formula  symmetry  system  measured  method  remark  V/N [A^3/atom]
AlAs2Ga  Cm, No. 8  -  -  GGA-PBEsol  -  23
GeMgO2  Amm2, No. 38  pressure: 15 GPa  -  GGA-PBEsol  -  10
Ag2Bi  P6/mmm, No. 191  -  -  GGA-PBE  -  23
Rb2Cd3NiF10  P-1  -  -  PBE+U  -  17
InN7Sc3Y3  R3m, No. 160  uniaxial strain ε = +1.5% along [0001]  -  PET-OMat-S (machine-learned potential)  -  13
AlAs2Ga2N  I-4m2, No. 119  -  -  PET-OMAD-S (machine-learned potential)  -  18
In2N7Sc3Y2  Imm2, No. 44  -  -  GGA-PBE  -  13
Ge4Si3Sn  Cm, No. 8  (001) biaxial strain, ε = +1.6%  -  GFN1-xTB (tight binding)  -  25
BiO4Re  Cmcm, No. 63  -  volume 13.20 Å³/atom (diffraction)  GGA-PBEsol  -  13
Al6N8SiZn  Pm, No. 6  (010) biaxial strain, ε = -0.75%  -  PET-OMat-S (machine-learned potential)  -  11
MgHgS2  P4/mmm  -  -  GGA-PBEsol  -  19
Co2Ge2Y  I4/mmm, No. 139  -  -  GGA-PBEsol  -  15
Cu2MgO4Si  P-3m1, No. 164  -  -  MACE-MPA-0 (machine-learned potential)  -  11
B12Ho6Ni5Sm2  C2/m, No. 12  -  -  GGA-PBE  -  14
O6Se2TiZr3  Pm, No. 6  pressure: 6 GPa  -  GGA-PBE  -  15
AuCuSn2  P3m1, No. 156  -  -  MACE-MPA-0 (machine-learned potential)  -  22
AsBInP  Pmm2, No. 25  -  -  LDA  -  18
wurtzite indium arsenide  P6_3mc, No. 186  -  InAs (F-43m): volume 27.79 Å³/atom (diffraction)  LDA  -  27
Ba2HfZrO6  Fm-3m  at 3 GPa  -  GGA-PBEsol  -  14
Br3I3Na2Sn  Fmm2, No. 42  -  -  PET-MAD-S 1.6 (machine-learned potential)  -  41
GeNiRuSi  Pm, No. 6  -  -  GGA-PBE  -  14
Ge2PbSi  P-4m2, No. 115  uniaxial strain ε = +0.5% along [110]  -  GGA-PBEsol  -  26
Ba2O6SnZr  P4/mmm, No. 123  uniaxial strain ε = -3% along [001]  -  PET-OMat-S (machine-learned potential)  -  15
manganese chromite  I4_1md, No. 109  (100) biaxial strain, ε = -1.5%  unstrained MnCr2O4 (Fd-3m): volume 10.72 Å³/atom (diffraction)  GGA-PBEsol  -  10
AsGa2P  Cm, No. 8  -  -  GFN1-xTB (tight binding)  -  23
L12 yttrium trialuminide  -  -  -  LDA  -  18
LaFeS3  R3m  at 3 GPa  -  MACE-MPA-0 (machine-learned potential)  doubtful: it relaxed to a cell whose proportions differ from the given one's by over 8%  20
TaNb2CN2  P-6m2  -  -  PET-MAD-S 1.6 (machine-learned potential)  -  11
AlBi2In  P-4m2, No. 115  (001) biaxial strain, ε = +2.4%  -  revPBE  -  38
MoPtSi4Ti2  Pm, No. 6  pressure: 8 GPa  -  GGA-PBEsol  -  14
HfO4Sn  Pmma, No. 51  (100) biaxial strain, ε = -1.5%  -  PET-MAD-S 1.6 (machine-learned potential)  -  20
zinc-blende aluminum phosphide  F-43m, No. 216  -  -  PET-OMat-S+D3(BJ) (machine-learned potential)  -  20